crystal	symmetry	case	functional	remark	highest optical phonon frequency at Γ [1/cm]	experiment
tetragonal InPd₅Ge	#123	-	PBEsol	without LO-TO splitting	249	-
K2MgCdAs2	P-4m2	-	r2SCAN	without LO-TO splitting	261	-
NaPSe2	R-3m	-	LDA	without LO-TO splitting	326	-
trigonal ordered Ga₀.₅In₀.₅As₀.₅Sb₀.₅	#156	-0.75% biaxial strain in the (11-20) plane	r2SCAN	without LO-TO splitting	257	-
orthorhombic AgNa₂Cl₃	#71	-	PET-OMat-S+D3(BJ) (machine-learned potential)	without LO-TO splitting	205	-
CdZnSe2	Pmc21	-	HSE12s	without LO-TO splitting	211	-
tetragonal BiVZr	#139	-	PBEsol	without LO-TO splitting	280	-
hexagonal Al₅Mn	#189	-	PBEsol	without LO-TO splitting	422	-
inverse Heusler GaCoTi₂	-	-	r2SCAN	doubtful; without LO-TO splitting	286	-
rhombohedral InHgPTe	#160	-	PET-MAD-S 1.6 (machine-learned potential)	without LO-TO splitting	297	-
stannite CdCu₂GeSe₄	-	+0.8% uniaxial strain along [100]	PET-OMat-S+D3(BJ) (machine-learned potential)	without LO-TO splitting	266	unstrained CdCu2GeSe4 (Pmn21): highest zone-centre phonon = 277 cm⁻¹ (powder, 295 K, micro-Raman)
orthorhombic InCu₂	#63	+0.5% biaxial strain in the (001) plane	HSE06	without LO-TO splitting	204	-
hexagonal-diamond Ge	-	-1% uniaxial strain along [1-100]	vdW-DF3-opt2	without LO-TO splitting	288	unstrained Ge (4-layer polytype, P63/mmc): highest zone-centre phonon = 299 cm⁻¹ (powder, Raman)
monoclinic Al₃Ga₂InAs₄Sb₂	#8	-	PET-OMAD-S (machine-learned potential)	without LO-TO splitting	345	-
orthorhombic Pd₂B	#58	-1.2% biaxial strain in the (100) plane	r2SCAN	without LO-TO splitting	580	-
rhombohedral ordered GeS₀.₂₅Se₀.₂₅Te₀.₅	#160	-	PBEsol	without LO-TO splitting	224	-
cubic SnGa₂In	#225	-	PBEsol	without LO-TO splitting	103	-
tetragonal CaCu₂GeTe₄	#121	-2.4% biaxial strain in the (100) plane	PBEsol	without LO-TO splitting	228	-
CaMgO2	Pmmn	+0.8% biaxial strain in the (001) plane	r2SCAN+D3(BJ)-ATM	without LO-TO splitting	547	-
CaLaRu2Sn2	P4mm	-	MACE-MPA-0 (machine-learned potential)	without LO-TO splitting	185	-
trigonal ordered Cd₀.₅Zn₀.₅Se₀.₂₅Te₀.₇₅	#156	-	r2SCAN	without LO-TO splitting	215	-
rhombohedral Ta₂Ca₃O₈	#166	-	PBEsol	without LO-TO splitting	910	-
B3 BeS	-	-	HSE06	without LO-TO splitting	579	-
orthorhombic ordered PbHf₀.₅Zr₀.₅O₃	#44	-	r2SCAN	without LO-TO splitting	804	-